Q: What does PBEsol+D3(BJ) give for Zn₄SnSiO₈ (space group No. 82) (biaxial ε∥ = -1.5%, (110) plane)?
A: The computed lowest direct band-gap energy E_dir is 1.909 eV.

Task: estimate the WC result for Rb2PtSi2 (space group P-3m1) (remark: doubtful: the gap is so narrow that the bands may be crossed or inverted).
Answer: computed lowest direct band-gap energy E_dir 0.147 eV

Task: estimate the r²SCAN+rVV10 result for Bi₂YLuO₆ (space group No. 156).
Answer: computed lowest direct band-gap energy E_dir 2.559 eV

Q: What does PBE0@PBE give for a 2D form of WTe₂?
A: The computed lowest direct band-gap energy E_dir is 2.422 eV.

Task: estimate the HSE06@PBE result for TaNbO₅ (space group No. 25).
Answer: computed lowest direct band-gap energy E_dir 4.157 eV

Q: What does DFT-r2SCAN give for AlGe₂TaO₆ (space group No. 123)?
A: The computed lowest direct band-gap energy E_dir is 1.596 eV.

Task: estimate the HSE03 result for Cu₂InAlO₄ (space group No. 164) (uniaxially strained by +1.2% along [1-100]).
Answer: computed lowest direct band-gap energy E_dir 2.901 eV

Q: What does HSE06@PBE give for Mo2S3Se (space group P3m1) (+3.6% uniaxial strain along [1-100], other dimensions held)?
A: The computed lowest direct band-gap energy E_dir is 1.721 eV.

Q: What does BLYP+D3(BJ) give for KLaSiS4 (space group P21/m) (-0.5% uniaxial strain along [100])?
A: The computed lowest direct band-gap energy E_dir is 2.766 eV.

Q: What does PBEsol0 give for K₂NaNb₃Se₉ (space group No. 156)?
A: The computed lowest direct band-gap energy E_dir is 1.546 eV.

Task: estimate the DFT-r2SCAN result for Ag₂ZnHgAs₂S₆ (space group No. 1).
Answer: computed lowest direct band-gap energy E_dir 1.855 eV

Q: What does DFT-r2SCAN give for BaCaTi₂O₆ (space group No. 123) (lattice fixed to that of BaSrTi₂O₆)?
A: The computed lowest direct band-gap energy E_dir is 2.462 eV.

Q: What does DFT-r2SCAN give for SnSi₂O₆ (space group No. 5)?
A: The computed lowest direct band-gap energy E_dir is 3.996 eV.

Task: estimate the HSE06@PBE result for GaB₂N₃ (space group No. 44) (biaxial ε∥ = -0.8%, (001) plane).
Answer: computed lowest direct band-gap energy E_dir 4.601 eV

Task: estimate the GW (G0W0 from PBE) result for HgSiCS (space group No. 156) (remark: doubtful: the step to a band edge, which was taken from another method's bands, may not hold here).
Answer: computed lowest direct band-gap energy E_dir 0.909 eV

Q: What does GW (G0W0 from PBE) give for cubic LaAlO₃ (space group No. 221) (biaxial ε∥ = +2%, (111) plane)?
A: The computed lowest direct band-gap energy E_dir is 4.761 eV.
Measurements on unstrained LaAlO3 (R-3c) find a band gap of 5.6 eV (single crystal, optical measurement).

Q: What does HSE06@PBE give for NaCl-type MgSe (biaxial ε∥ = -1.2%, (111) plane)?
A: The computed lowest direct band-gap energy E_dir is 3.657 eV.
When unstrained MgSe (zinc blende, F-43m) is measured, the band gap is 4.05 eV (300 K).

Q: What does DFT-r2SCAN give for In₂Ga₂P₃As (space group No. 160) (uniaxially strained by -3% along [0001])?
A: The computed lowest direct band-gap energy E_dir is 0.613 eV.

Q: What does MS2 give for GaB₂N₂P (space group No. 156)?
A: The computed lowest direct band-gap energy E_dir is 1.183 eV.

Task: estimate the DFT-PBEsol result for LiCuS₂ (space group No. 58) (-4.5% equibiaxial strain in (010), other strain components zero).
Answer: computed lowest direct band-gap energy E_dir 0.788 eV

Q: What does DFT-HSE06 give for Al₃InN₄ (space group No. 221)?
A: The computed lowest direct band-gap energy E_dir is 4.515 eV.

Q: What does DFT-PBEsol give for CaBrCl (space group P2/m) (-1.2% biaxial strain in the (001) plane)?
A: The computed lowest direct band-gap energy E_dir is 4.701 eV.

Q: What does DFT-PBEsol give for rhombohedral KNbO₃ (+2% strain along [0001], no Poisson relaxation)?
A: The computed lowest direct band-gap energy E_dir is 3.411 eV.

Task: estimate the HSE06+D3(BJ)-ATM result for In₂WO₆ (space group No. 136) (biaxial ε∥ = -1%, (001) plane).
Answer: computed lowest direct band-gap energy E_dir 2.937 eV

Q: What does PBEsol0 give for PbSrTi2O6 (space group P4mm)?
A: The computed lowest direct band-gap energy E_dir is 4.601 eV.

Q: What does DFT-HSE06 give for chalcostibite-type CuSbSe₂?
A: The computed lowest direct band-gap energy E_dir is 1.262 eV.

Q: What does DFT-HSE06 give for SiO₂ (space group No. 20) (biaxial ε∥ = -3%, (100) plane)?
A: The computed lowest direct band-gap energy E_dir is 7.648 eV.
Measurements on unstrained SiO2 (P42/mnm) find an optical gap of 8.75 eV (single crystal, 290 K, optical absorption threshold).

Q: What does DFT-PBE give for K₂CuAs (space group No. 63) (biaxial ε∥ = -2.25%, (001) plane)?
A: The computed lowest direct band-gap energy E_dir is 1.183 eV.

Task: estimate the DFT-PBEsol result for KSbF6 (space group P42/mcm) (at 10 GPa).
Answer: computed lowest direct band-gap energy E_dir 5.284 eV

Task: estimate the DFT-PBEsol result for a 2D form of Mo₂SeTe₃ (+1% uniaxial strain along the shortest lattice vector, other dimensions fixed).
Answer: computed lowest direct band-gap energy E_dir 1.111 eV

Task: estimate the PBEsol0 result for Pb2ZrTiO6 (space group P4mm) (-3% uniaxial strain along [110]).
Answer: computed lowest direct band-gap energy E_dir 4.277 eV

Q: What does DFT-PBE give for HfSiC₂ (space group No. 160)?
A: The computed lowest direct band-gap energy E_dir is 1.272 eV.